Calculations on Cs2TlAgCl6 (Fm-3m) with r2SCAN+rVV10 yield a volume of 29.0 Å³/atom.

With constrained RPA (on r2SCAN's bands without spin), we obtain for Ca2YRuO6 (Cmc2_1, No. 36) (bands: r2scan) a repulsion U in the frontier d bands by constrained RPA of 2.4 eV, a Hund's coupling J in the frontier d bands by constrained RPA of 0.23 eV, a ratio U/W of the frontier d bands by constrained RPA of 2.31 and a ratio of the cost of moving an electron between two ions to its orbitals' spread by hopping of 4.68.

Calculations on Sr3Cr2W2O12 (R3m, No. 160) with r2SCAN yield a largest atomic moment of 2.26 μB, a magnetisation of 0.00 T and a lead of parallel spins over the best other order of -54 meV per magnetic atom.

Calculations on MgFe2F6 (C2/m, No. 12) (element: Fe) with PBEsol+U+V yield a mean U by linear response of 6.50 eV, a mean V to the ligands by linear response of 1.14 eV and a d share of the valence-band top by PBEsol+U+V of 89 %.

When RbLiF2 (C2/c) is measured, the volume is 15.92 Å³/atom (diffraction). Calculations on RbLiF2 (C2/c) with r2SCAN yield a volume of 15.6 Å³/atom.

With r2SCAN+rVV10, we obtain for B3Se2S3I (Pnma, No. 62) (no spin) an energy of formation of -0.29 eV/atom.

With r2SCAN+U, we obtain for BaMnFe4O8 (P-31m, No. 162) a magnetisation with spins free to turn of 0.00 T and a lead of the lowest order, collinear or not, over parallel spins of 317 meV per magnetic atom.

Calculations on HeAlF3 (Pm-3m, No. 221) (gap: HSE06, wavelength: 157, thickness: 500) with r2SCAN+rVV10 with independent particles and HSE06's gap, where absorption reaches 1 per μm (remark: by direct transitions alone, 0.83 eV above the indirect gap) yield a photon energy at which absorption reaches 1 per μm of 12.08 eV.

Calculations on LaLu2Pt2 (P3m1, No. 156) with PBEsol yield an energy of formation of -0.94 eV/atom.

Calculations on Sr4Sn3VO12 (P1, No. 1) with r2SCAN+U (remark: the magnetic order is undecided) yield a net moment of 0.05 μB/atom.

Measurements on MnF2 (rutile, P42/mnm) find a band gap of 9.0 eV. Calculations on α-PbO2-type manganese(II) fluoride with r2SCAN+U yield a calculated least direct gap of 3.88 eV.

With r2SCAN, we obtain for Ti4Ta2Ni7 (R-3m, No. 166) a density of 9.35 g/cm³, an energy above competing phases of 43 meV/atom, a cohesive energy of 5.51 eV/atom and a states at Fermi level of 0.97 per eV per atom.